Calculated properties

Compound & Symmetry & Case & Theory & Remark & Result & observed \\
\hline
As2CrO6 & P-31m & - & PW91 & doubtful: it includes the strain energy of another functional's geometry & formation energy per atom -1.20 eV/atom & - \\
Ge2RhVTe6 & - & ultrathin sheet & PBE & doubtful & DOS near EF (about ±0.4 eV) 0.381 states/eV per atom; spin polarization near EF 76.90 % & - \\
InGaS3 & Cc & - & AM05 & doubtful & harmonic mean of the directional hole effective masses 0.705 m_e & - \\
1T-hafnium diselenide & - & ultrathin sheet, 3 layers thick & LDA (VWN) & - & calculated E_gap 0.24 eV & bulk HfSe2 (1T octahedral layered, P-3m1): band gap 1.13 eV \\
ordered MoSe1.5Te0.5 & P3m1, no. 156 & In dopant on a Mo site (next to 6 Se), 1-in-8 replacement & PBE+D3(BJ) & doubtful: the moment doesn't fit the electron count, so bands are partly filled on this k-mesh & total spin magnetic moment of the cell 0.643 μB; maximum site-projected spin moment 0.124 μB & - \\
diaspore (HAlO2) & Pnma, no. 62 & - & PBE & - & length of lattice vector a 9.528 angstrom; b 2.877 angstrom; lattice constant c 4.433 angstrom; volumetric mass density 3.279 g/cm^3; average distance from each atom to its closest neighbor 1.387 angstrom; minimum interatomic distance 1.023 angstrom & a = 9.425 Å (Pbnm b is Pnma a, on the paper's own axes), density 3.44 g/cm³ (diaspore, single crystal) \\
TaW2MoS8 & Pmm2 & - & GFN1-xTB (tight binding) & - & DOS near EF (about ±0.4 eV) 0.281 states/eV per atom & - \\
NiIrSi2 (100) surface & Pmn21, no. 31 & t_film = 7.0 Å & r2SCAN & - & work function Φ 4.94 eV & - \\
V2N (divanadium nitride) & I41/amd, no. 141 & (110) facet, t_film = 4.2 Å & PBEsol & - & average distance from each atom to its closest neighbor 1.883 angstrom; slab thickness between the outermost nuclei 2.860 angstrom; minimum interatomic distance 1.838 angstrom & - \\
α-cadmium sulfate & - & - & r²SCAN+D3(BJ) & doubtful: it includes the strain energy of another functional's geometry & formation energy per atom -1.59 eV/atom & formation enthalpy -926.17 kJ/mol, or -1.5999 eV/atom (298 K) \\
Pd3Lu & Pm-3m, no. 221 & Li dopant on a Pd site, 1-in-24 replacement & PBEsol & - & length of lattice vector a 4.017 angstrom; average distance from the impurity site to the 12 nearest atoms 2.832 angstrom; relative change in mean atomic volume -0.069 % & - \\
CdCaI4 & P2/m, no. 10 & ultrathin sheet, 1 ML & PBE+D3(BJ) & - & electron band mass 0.44 m_e & - \\
lautite (CuAsS) & - & (010) facet, t_film = 7.5 Å & WC & - & work function Φ 5.05 eV & - \\
Sn2CuCo (11-20) surface & P-3m1, no. 164 & t_film = 8.0 Å & r2SCAN & - & DOS near EF (about ±0.2 eV) 0.720 states/eV per atom & - \\
NiS (nickel(II) sulfide) & P42/mmc, no. 131 & (101) facet, t_film = 8.5 Å & PBEsol & - & surface formation energy 0.74 J/m^2 & - \\
PbSiGe2 & R3m & - & LDA & - & DOS near EF (about ±0.2 eV) 0.162 states/eV per atom; average vF 6.189 10⁵ m/s & - \\